Q: What does r2SCAN give for Pt_Pd (next to 4 Ag, 2 Nb and 6 Pd) in NbPd5Ag2 [I4/mmm] (sublattice concentration 1/20)?
A: The a-axis lattice constant is 4.001 angstrom, the c-axis lattice parameter is 15.69 angstrom, the mean distance between the dopant and its 12 nearest neighbours is 2.814 angstrom and the atomic volume change ΔΩ/Ω0 is 0.100 %.

Q: What does HSE06 give for Al6PAs5 [C222]?
A: The a-axis lattice constant is 5.647 angstrom, the lattice parameter b is 16.94 angstrom and the c-axis lattice parameter is 5.647 angstrom.

Q: What does r2SCAN give for Cu substituting for Mn in MnAl6 [Cmcm] (1 in 4)?
A: The a-axis lattice constant is 7.434 angstrom, the lattice parameter b is 6.478 angstrom, the c-axis lattice parameter is 8.745 angstrom, the mean distance between the dopant and its 10 nearest neighbours is 2.595 angstrom and the atomic volume change ΔΩ/Ω0 is 0.662 %.

Q: What does r2SCAN give for 211 MAX phase V2AlC?
A: The a-axis lattice constant is 2.885 angstrom and the c-axis lattice parameter is 13.12 angstrom.
As measured, it has a = 2.911, c = 13.101 Å (single crystal, single-crystal X-ray diffraction).

Task: estimate the r2SCAN result for Pt_Cu in SrCu2O2 [I41/amd] (sublattice concentration 1/12).
Answer: a-axis lattice constant 5.484 angstrom, c-axis lattice parameter 9.782 angstrom, mean distance between the dopant and its 2 nearest neighbours 2.051 angstrom and atomic volume change ΔΩ/Ω0 0.775 %

Q: What does r2SCAN give for Ge_P in In3N2P [Cc] (sublattice concentration 1/6)?
A: The a-axis lattice constant is 11.27 angstrom, the lattice parameter b is 6.537 angstrom, the c-axis lattice parameter is 6.999 angstrom, the mean distance between the dopant and its 4 nearest neighbours is 2.577 angstrom and the atomic volume change ΔΩ/Ω0 is 0.643 %.

Q: What does r2SCAN give for W_V in Ta5VCN5 [P3m1] (sublattice concentration 1/4)?
A: The a-axis lattice constant is 2.932 angstrom, the c-axis lattice parameter is 17.08 angstrom, the mean distance between the dopant and its 6 nearest neighbours is 2.147 angstrom and the atomic volume change ΔΩ/Ω0 is 0.481 %.

Task: estimate the PBEsol result for RuPt4Pd [P4/mmm].
Answer: a-axis lattice constant 2.734 angstrom, c-axis lattice parameter 11.75 angstrom, mass density 18.68 g/cc, average nearest-neighbour interatomic distance 2.709 angstrom and mean interatomic distance between platinum and its 12 nearest neighbouring atoms 2.753 angstrom